Simulation summary

- Ti2VC3 (Immm): PET-OMat-S (machine-learned potential) VRH shear modulus G 181.9 GPa, Hill-averaged Young's modulus 443.9 GPa, Poisson's ratio (Voigt–Reuss–Hill average) 0.220, longitudinal sound speed in the polycrystalline material 9.892 km s⁻¹, transverse sound velocity vt of the polycrystalline aggregate 5.925 km s⁻¹, Debye temperature ΘD from the average sound velocity 913.3 K
- In2Ga5N4As3 (Cm): r²SCAN+SOC (remark: doubtful: it includes the strain energy of another functional's geometry) heat of formation -0.21 eV/atom
- BSi2As (I-42d): SOGGA mean atomic volume 16.0 A^3/atom
- Hf3TiGa4Sb4 (I4mm): r²SCAN+SOC heat of formation -0.36 eV/atom
- SnPbSeTe (Pmc21): r²SCAN+rVV10 heat of formation -0.46 eV/atom
- Sc4HfTiIr6 (C2/m): GGA-PBEsol lowest zone-centre optic mode frequency (negative when imaginary) 64.96 1/cm
- SrO (P63/mmc), started as P63/mmc: r²SCAN+D3(BJ) (remark: doubtful: it includes the strain energy of another functional's geometry) energy relative to the rock-salt phase 108.7 meV/atom
- Si (Ia-3), at 4.5 GPa: PET-MAD-S 1.6 (machine-learned potential) mean atomic volume 17.5 A^3/atom; vs experimental value: Si (Ia-3) at ambient pressure: volume 18.26 Å³/atom (diffraction)